crystal  symmetry  case  method  atomic volume [A^3/atom]  experiment
1T-PdSe2  -  -  r²SCAN+rVV10  19.9  PdSe2 (Pbca): volume = 21.20 Å³/atom (diffraction)
monoclinic MgB8O6  #12  -  r²SCAN  8.6  -
rhombohedral Li2C6I  #160  -  r²SCAN+rVV10  12.7  -
cubic LiMg2Al  #225  -  r²SCAN  19.1  -
monoclinic Ti(SCN)2Cl2  #14  -  r²SCAN+D4  20.3  -
trigonal AgRhS2  #164  -  r²SCAN  17.2  -
monoclinic Ca2AcCu3O6  #12  -  r²SCAN+rVV10  12.7  -
CsCl-type ZrPd  -  spin polarisation off  r²SCAN  18.6  -
colquiriite-type LiCaGaF6  -  -  r²SCAN  12.1  -
Ba2RuH6  Fm-3m  -  r²SCAN+rVV10  14.1  -
tetragonal Sc2TiIrPt2  #99  -  PBEsol  16.3  -
Au3TaTe4  P-43m  -  r²SCAN  31.1  -